Ba2LaCu2TaO8 [P4/mmm], neutral Cu vacancy, 28-atom cell by DFT (PBEsol) => DOS near EF (about ±0.4 eV) 0.268 states/eV per atom
C15 YIr2 [Fd-3m], Cu substituting for Ir, 1 in 16 by r2SCAN meta-GGA => DOS near EF (about ±0.4 eV) 0.646 states/eV per atom
IrS2 [#205] by DFT (PBE) => DOS near EF (about ±0.4 eV) 0.667 states/eV per atom
LaY3Se4 [Pm-3m] by revTPSS => DOS near EF (about ±0.4 eV) 0.514 states/eV per atom
Zn4ZrP2As2 [#123], neutral missing As atom (4-fold site), 36 atoms per supercell by DFT (PBE) => DOS near EF (about ±0.4 eV) 0.250 states/eV per atom
SrLi [Pm-3m] by r2SCAN meta-GGA => DOS near EF (about ±0.4 eV) 0.881 states/eV per atom
TaMoO4 [#14] by DFT (PBEsol) => DOS near EF (about ±0.4 eV) 0.472 states/eV per atom
In4Sb3As [#156], Ru-for-In substitution (site 4 of 4), substituted fraction x = 1/16 by DFT (PBEsol) => DOS near EF (about ±0.4 eV) 0.181 states/eV per atom
Ti8N5 [P-4m2] by r2SCAN meta-GGA => DOS near EF (about ±0.4 eV) 0.550 states/eV per atom
Fe2Ni [#71] by DFT (PBEsol) => DOS near EF (about ±0.4 eV) 1.011 states/eV per atom, DOS spin polarization near EF -35.97 %, maximum local spin moment 2.553 μB
NbGe2 [#153], neutral missing Nb atom, 27 atoms per supercell by WC => DOS near EF (about ±0.4 eV) 0.364 states/eV per atom
Hf2ZrCN2 [#44], neutral missing Zr atom, -1% biaxial epitaxial strain on (001) (ordered-phase indexing), 30-atom simulation cell by DFT-LDA => DOS near EF (about ±0.4 eV) 0.209 states/eV per atom
InGaTe2 [#166], Pb-for-In substitution, substituted fraction x = 1/13 by r2SCAN meta-GGA => DOS near EF (about ±0.4 eV) 0.391 states/eV per atom
Cu2MnGaTe4 [#82], Cd-for-Ga substitution, substituted fraction x = 1/4 by DFT (PBEsol) => DOS near EF (about ±0.4 eV) 0.345 states/eV per atom, DOS spin polarization near EF 64.49 %, total spin magnetic moment of the cell 15 μB, maximum local spin moment 3.679 μB
Nb2WMoSe8 [Pmm2], neutral Nb vacancy (site 2 of 2), 24-atom cell by PBE+D3(BJ) => DOS near EF (about ±0.4 eV) 0.596 states/eV per atom
ThSb2 [Cmme], As substituting for Sb (5-fold site), under +1.5% of biaxial strain in the (110) plane, 1 in 16 by DFT (PBEsol) => DOS near EF (about ±0.4 eV) 0.441 states/eV per atom
Ag4LiZn3 [#229] by DFT (PBEsol) => DOS near EF (about ±0.4 eV) 0.286 states/eV per atom
alpha-MoB(110) surface, slab thickness = 6.6 Å by r2SCAN meta-GGA => DOS near EF (about ±0.4 eV) 0.468 states/eV per atom
α-Ta5Si3 [I4/mcm], Nb substituting for Ta (4-fold site), 10% Nb by WC => DOS near EF (about ±0.4 eV) 0.368 states/eV per atom
Sn2S2SeTe [#156], neutral missing Te atom, 24 atoms per supercell by r2SCAN+D3(BJ) => DOS near EF (about ±0.4 eV) 0.279 states/eV per atom
Ga3AlAsSb3 [#156] by DFT (PBE) => DOS near EF (about ±0.4 eV) 0.050 states/eV per atom
Sn3SiGe4 [P-43m], P substituting for Ge, 12.5% P by DFT-LDA => DOS near EF (about ±0.4 eV) 0.174 states/eV per atom
Zr2FeB2 [#127], C-for-B substitution, 25% C substitution by r2SCAN meta-GGA => DOS near EF (about ±0.4 eV) 0.506 states/eV per atom, DOS spin polarization near EF 14.20 %, total spin magnetic moment of the cell 2.54 μB, maximum local spin moment 1.850 μB
CoTi [#221] by DFT (PBEsol) => DOS near EF (about ±0.4 eV) 1.090 states/eV per atom, DOS spin polarization near EF 12.42 %, Voigt–Reuss–Hill shear modulus 52.55 GPa, polycrystalline Young's modulus (Hill) 143.6 GPa, single-crystal elastic constant C11 229.3 GPa, single-crystal elastic constant C12 153.9 GPa; vs lab value: shear modulus 54 GPa, Young's modulus 143 GPa, C11 203 GPa (rectangular parallelepiped resonance), C12 129 GPa (rectangular parallelepiped resonance)